Computed values

Hf2V2GeSi [P4mm, No. 99]
functional: DFT-PBEsol
density of states within about 0.2 eV of the Fermi level: 0.430 states/eV per atom

PtCoO2 [R-3m]
functional: DFT-PBE
volume: 10.5 Å³/atom

Tl3AsSe3 [R3m]
functional: DFT (LDA)
volume: 26.3 Å³/atom
experiment: volume = 28.50 Å³/atom (diffraction)

HgBa2Ca2Mn3O8 [P4/mmm]
functional: SevenNet-0 (machine-learned potential)
remark: without LO-TO splitting
highest zone-center phonon frequency: 477 cm-1

CaNi2Si [P63/mmc, No. 194]
functional: DFT-PBEsol
formation energy: -0.57 eV/atom

Pb2Nb2O7 [Fd-3m], -2.4% biaxial strain in the (001) plane
functional: DFT-PBE
mean electron effective mass: 0.89 m_e

Mn2CoPtNi12 [I4/mmm, No. 139]
functional: DFT-PBEsol
net magnetic moment: 0.96 μB/atom

Ba2CaWO6 [I4/m, No. 87], under biaxial strain of -1.5% in the (110) plane
functional: vdW-DF
remark: doubtful
mean electron effective mass: 0.90 m_e

Zn2SSe [P3m1]
functional: DFT-PBEsol
formation energy: -0.73 eV/atom

Pb3Se2Te [C2/c, No. 15], under biaxial strain of -2.4% in the (100) plane
functional: GFN1-xTB (tight binding)
energy relative to the unstrained cell: 8.358 meV/atom
mean in-plane stress, positive in tension: -1.967 GPa

Si2C3 [I-4m2, No. 119]
functional: DFT-PBE
volume: 9.5 Å³/atom

RhAgCd2 [Fm-3m, No. 225]
functional: DFT (LDA)
density of states within about 0.2 eV of the Fermi level: 0.441 states/eV per atom
mean Fermi velocity: 7.339 10⁵ m/s

AlN [F-43m, No. 216]
functional: optB86b-vdW
Poisson's ratio (Hill average): 0.246
Vickers hardness (empirical estimate): 18.36 GPa
longitudinal speed of sound in a polycrystal: 10.59 km/s
transverse speed of sound in a polycrystal: 6.146 km/s
elastic Debye temperature: 925.2 K
experiment: AlN (P63mc): Poisson's ratio = 0.26, Knoop hardness = 1200 kgf/mm² (ceramic, 100 g load), longitudinal speed of sound = 10.45 km/s (ceramic, sintered, 1-2% porosity, typical value); AlN (wurtzite, P63mc): transverse speed of sound = 6333 m/s, or 6.333 km/s, Debye temperature = 1150 K

CoNi3Al4 [Im-3m, No. 229], under biaxial strain of +1% in the (001) plane
functional: DFT-PBEsol
volume: 11.7 Å³/atom

InAs [Immm]
functional: PET-MAD-S 1.6 (machine-learned potential)
shear modulus (Hill average): 30.84 GPa
Young's modulus (Hill average): 79.40 GPa
Poisson's ratio (Hill average): 0.287
longitudinal speed of sound in a polycrystal: 3.883 km/s
transverse speed of sound in a polycrystal: 2.121 km/s
elastic Debye temperature: 247.7 K
experiment: InAs (F-43m): shear modulus = 28 GPa, Young's modulus = 74 GPa, Poisson's ratio = 0.282 (isotropic average of measured elastic constants), longitudinal speed of sound = 4.2 km/s, transverse speed of sound = 2.35 km/s; InAs (zinc blende, F-43m): Debye temperature = 247 K

SrTiN2 [P4/nmm, No. 129], at a pressure of 15 GPa
functional: DFT-PBEsol
volume: 13.0 Å³/atom

GaS, two-dimensional crystal, in-plane ε_xx = ε_yy = +2.4%
functional: RPBE
electron affinity: 4.51 eV

Ca3MnReS7 [I4mm, No. 107]
functional: DFT-PBEsol
remark: doubtful
net magnetic moment: 0.30 μB/atom

CsCl [P63/mmc, No. 194]
functional: DFT-PBEsol
volume: 50.3 Å³/atom
experiment: CsCl (Pm-3m): volume = 34.84 Å³/atom (diffraction)

Ba2CaTi3O9 [P-3m1, No. 164], in the unit cell of Ba2SrTi3O9
functional: DFT-PBEsol
remark: doubtful
hole mass (harmonic mean over directions): 1.153 m_e

WO3 [P4/nmm, No. 129]
functional: DFT (LDA)
volume: 13.4 Å³/atom
experiment: volume = 13.83 Å³/atom (diffraction)

CsO3Cl [R3m, No. 160], under biaxial strain of +0.75% in the (11-20) plane
functional: DFT-PBE
remark: without LO-TO splitting
highest zone-center phonon frequency: 877 cm-1

Co7NiSi8 [R3, No. 146]
functional: rSCAN
density of states within about 0.4 eV of the Fermi level: 0.286 states/eV per atom

NbVW2 [C2/m]
functional: SevenNet-l3i5 (machine-learned potential)
transverse speed of sound in a polycrystal: 2.039 km/s
elastic Debye temperature: 273.1 K

Li3Ag3PAs [P3m1, No. 156], at a pressure of 5 GPa
functional: DFT-PBEsol
lattice constant a: 4.290 Å
lattice constant c: 7.604 Å
density: 6.169 g/cm³
mean distance to the nearest neighbour: 2.486 Å
shortest distance from Li to its first shell of neighbours: 2.443 Å
longest distance from Li to its first shell of neighbours: 2.888 Å

Ga2AlInO6 [R3, No. 146], at a pressure of 4 GPa
functional: PET-MAD-S 1.6 (machine-learned potential)
volume: 9.8 Å³/atom

K2NiF4-type Sr2VO4, under biaxial strain of +1.5% in the (110) plane
functional: DFT-PBEsol
volume: 13.1 Å³/atom
experiment: unstrained Sr2VO4 (I4/mmm): volume = 13.22 Å³/atom (diffraction)

HfNbSi2 [Pmc21, No. 26]
functional: PET-OMAD-S (machine-learned potential)
formation energy: -0.78 eV/atom

HfZrFe2Si2 [P-62m, No. 189]
functional: DFT-PBE
density: 8.191 g/cm³
mean distance to the nearest neighbour: 2.510 Å
lattice constant a: 6.543 Å
lattice constant c: 7.177 Å
mean distance from the Fe site to its 4 nearest neighbours: 2.463 Å

CoZnO2 [P3m1]
functional: PET-OMat-S (machine-learned potential)
volume: 12.4 Å³/atom

TaSbO5 [I4mm, No. 107]
functional: DFT-PBE
mean electron effective mass: 0.87 m_e

Nb5Si3 [P63/mcm, No. 193], at a pressure of 2 GPa
functional: DFT-PBE
change in volume: -1.049 %